tetragonal Cs2FeF4 (space group No. 139); r2SCAN; atomic volume 19.4 Å3/atom
Ce2SeF4 (space group R-3m); SevenNet-l3i5+D3(BJ) (machine-learned potential); atomic volume 16.0 Å3/atom
D022 VPt3 (space group I4/mmm); MACE-MPA-0 (machine-learned potential); atomic volume 15.0 Å3/atom; vs expt.: volume 14.58 Å³/atom (diffraction)
orthorhombic SrCaInN (space group No. 63); r2SCAN; atomic volume 24.4 Å3/atom
tetragonal NiPtSi4 (space group No. 123); HSE06; atomic volume 14.4 Å3/atom
cubic Cd4SeS3 (space group No. 215); Stillinger-Weber (force field); atomic volume 25.5 Å3/atom
monoclinic Ba3Pt7Ga2 (space group No. 12); r2SCAN; atomic volume 20.4 Å3/atom
tetragonal NiAgCu5 (space group No. 107); SevenNet-0 (machine-learned potential); atomic volume 12.6 Å3/atom